Crystal  Symmetry  Case  lab value  Theory  Calculated E_gap [eV]
Ge₂STe  R3m, No. 160  -  -  HSE06@PBE  0.6
wurtzite InSb  P63mc  (11-20) surface, 7.0 Å film  bulk InSb (sphalerite, F-43m): band gap 0.17 eV (300 K, direct)  LDA  0.7
w-BN  P63mc  (11-20) surface, 6.4 Å film  bulk BN (hexagonal, P63/mmc): band gap 6.0 eV  non-SCC DFTB+LJ (tight binding)  4.5
germanium monotelluride (GeTe)  -  film, in (112̄0) orientation,, about 10 Å thick, with Cd for the outermost Ge  -  LDA  0.0
wurtzite aluminum antimonide  P6₃mc, No. 186  (112̄0) slab, 6.5 Å film  bulk AlSb (F-43m): band gap 1.6 eV (300 K)  r2SCAN  0.8
SnSiO₄  P2₁/c, No. 14  -  -  HSE06@PBE  4.0
Mo4SeS3Te4  -  sheet  -  GLLB-SC  1.6
TaNb₄N₅  I4/m, No. 87  -  -  PBE  0.0
chalcopyrite zinc germanium arsenide  I4̄2d, No. 122  -  band gap 1.15 eV  PBE0@PBE  1.7
MgZnNF  P6̄m2, No. 187  (112̄0) slab, 3.5 Å film  -  HSEsol  3.5
rock-salt strontia  Fm3̄m, No. 225  (001) slab, 12.8 Å film  bulk SrO (Fm-3m): band gap 5.8 eV  PBE+D4  2.7
Mg₂SSe  R3m, No. 160  (112̄0) slab, 6.1 Å film  -  HSE06@PBE  3.8
hafnium titanate (HfTiO₄)  I4₁/a, No. 88  -  HfTiO4 (orthorhombic, Pbcn): optical gap 3.42 eV (film, as deposited, indirect allowed transition, XPS Hf:Ti 0.48:0.52, optical absorption)  MS2  3.5
YGaInN₃  Cc, No. 9  -  -  HSE06@PBE  2.6
In3Al2P2As3  R3m  (11-20) surface, 6.2 Å film  -  HSE06  1.2
Pt₂GeSi  Pmma, No. 51  -  -  WC  0.0
magnesia (MgO)  -  (001) slab, 8.4 Å film  bulk MgO (Fm-3m): band gap 7.8 eV  HSE06@PBE  5.2
ZrWN2  P-6m2  (11-20) surface, 7.3 Å film  -  PBE  0.0
MgZnO₂  R3̄m, No. 166  -  Mg0.5Zn0.5O (alloy): band gap 4.5 eV (film)  HSE06@PBE  4.5
scandium tantalate (ScTaO₄)  I4̄m2, No. 119  (100) slab, 3.9 Å film  -  HSE06  5.8
MoN  P63/mmc  (11-20) surface, 7.0 Å film  bulk MoN (P63mc): band gap 0 eV (a metal, no gap)  r2SCAN  0.0
Al4CO4  Cmc21  -  -  r2SCAN  4.3
indium (In)  P6₃/mmc, No. 194  (101̄0) slab, 5.8 Å film  bulk In (I4/mmm): band gap 0 eV (a metal, no gap)  revPBE+D3(BJ)  0.0
In₃AsSb₂  P3m1, No. 156  (112̄0) slab, 4.5 Å film  -  PBEsol  1.2